DFT (r2SCAN) predicts that ZnAlAsS (space group Cm) has a theoretical band gap of 1.8 eV.
DFT (r2SCAN) predicts that the Va_{Cs}[0] defect in β-CsBiS2 (space group P21/c) (32-atom cell) has a mean outward shift of the defect site's first shell of neighbours of 0.106 Å and a largest shift of a host atom of 0.650 Å.
DFT (PBEsol) gives the Lu_{Ta} defect in wolframite InTaO4 (1 in 4) a theoretical widest gap near the Fermi level of 3.528 eV and a theoretical gap between filled and empty levels of 0.000 eV.
DFT (r2SCAN) predicts that RbHgBiBr6(11-20) surface (space group P312) (3.7 Å film) has a theoretical smallest direct gap of 3.258 eV.
SG4 gives SnZrS3(010) surface (space group Pnma) (5.5 Å film) an electron affinity of 4.1 eV.
hybrid DFT (HSE06) gives HfTiNi2SiGe (space group Cm) an energy of mixing from HfTiNi2Si2 and HfTiNi2Ge2 in the R3m structure of -0.250 meV/atom.
DFT (r2SCAN) predicts that Ba4As2O(100) surface (space group I4mm) (12.6 Å film) has a surface energy of 0.6 J/m².
DFT (r2SCAN) predicts that the Va_{Lu}[0] defect in LuPtAl (space group Pnma) (24-atom cell, from the pure elements) has a formation energy of 3.3 eV.
r2SCAN+D4 predicts that Ga2Si2O7 (space group C2/m) has a mean electron effective mass of 0.40 electron masses.
DFT (PBEsol) gives NbCo(010) surface (space group Pnma) (7.9 Å film) a density of states within about 0.2 eV of the Fermi level of 1.005 states/eV per atom.
r2SCAN+rVV10 predicts that the Va_{In}[0] defect (site 2 of 2) in InGaAlSb3 (space group Pm) (48-atom cell, from the pure elements) (remark: doubtful) has a formation energy of 2.0 eV.
DFT (LDA) gives ordered MnSi1.5Ge0.5 (space group Amm2) a density of states within about 0.4 eV of the Fermi level of 0.420 states/eV per atom, a spin polarisation near the Fermi level of 47.51 %, a largest spin moment on one atom of 0.958 μB, a magnetocrystalline anisotropy (positive for an easy axis) of 0.010 meV/atom, a magnetocrystalline anisotropy per volume (positive for an easy axis) of 0.137 MJ/m³ and an orbital moment of the most magnetic element of -0.002 μB.
hybrid DFT (HSE06) predicts that the Cd_{Zn} defect (site 1 of 2) in ordered Mg0.625Zn0.375O (space group R-3m) (16.7% Cd) has a theoretical widest gap near the Fermi level of 3.042 eV and a theoretical gap between filled and empty levels of 3.042 eV.
MACE-MPA-0 (machine-learned potential) gives TiAlCu3 (space group R3m) a shear modulus (Hill average) of 28.13 GPa, a Young's modulus (Hill average) of 78.37 GPa, a highest zone-centre vibration of the computed cell of 282.2 cm⁻¹, a Poisson's ratio (Hill average) of 0.393, a longitudinal speed of sound in a polycrystal of 4.959 km/s and a transverse speed of sound in a polycrystal of 2.084 km/s.
hybrid DFT (HSE06) predicts that the Va_{Sn}[0] defect in Cs2SnBr4I2 (space group I4/mmm) (36-atom cell) has a theoretical widest gap near the Fermi level of 1.450 eV and a theoretical gap between filled and empty levels of 1.450 eV. As measured, Cs2SnBr4I2 (alloy, Fm-3m) has an optical gap of 1.63 eV (film, UV-vis-NIR absorption edge).
rev-vdW-DF2 gives a two-dimensional structure of TaPtSe2Te2 (space group Pm) (1 layer) (remark: doubtful: the average over energy may be far from the value at the Fermi level itself, and can even change the other way) a density of states within about 0.2 eV of the Fermi level of 0.587 states/eV per atom.
DFT (PBEsol) predicts that the Ru_{Mn} defect in Rb2NaMnO4 (space group P21/m) (1 in 4) has a net spin moment of the cell of 7 μB and a largest spin moment on one atom of 1.447 μB.
PBEsol+DMFT gives Co5CuGa4 (space group P4/mmm) a largest lasting moment of a d shell in the paramagnet of 0.361 μB, a largest instantaneous moment of a d shell of 1.433 μB and a mass enhancement of the quasiparticles of 1.611.
DFT (PBEsol) predicts that the Va_{Au}[0] defect (next to 1 Ag, 8 Au and 3 Zr) in ZrAu6Ag (space group C2/m) (32-atom cell, from the pure elements) has a formation energy of 1.2 eV.
HSE12 gives Li3AlGa2O6(010) surface (space group Cm) (4.6 Å film) an electron affinity of 3.1 eV.
DFT (PBEsol) gives a thin (110)-oriented layer of K2NiO2 (about 11 Å thick) a lattice constant a of 5.539 Å, a lattice constant b of 12.62 Å, a mean distance to the nearest neighbour of 2.082 Å and a height between the outermost atoms of 8.275 Å.
N12 gives Ga substituting for Fe in LiLa2FeO6 (space group R-3) (1 in 4) (remark: not the ground state) a net spin moment of the cell of 11 μB and a largest spin moment on one atom of 2.130 μB.
r2SCAN+SOC gives Zr3Rh2AuAl3 (space group P-62m) a density of states within about 0.4 eV of the Fermi level of 0.372 states/eV per atom.
rev-vdW-DF2 predicts that Rh2Pt(100) surface (space group I4/mmm) (9.5 Å film) (remark: doubtful) has a density of states within about 0.2 eV of the Fermi level of 1.773 states/eV per atom.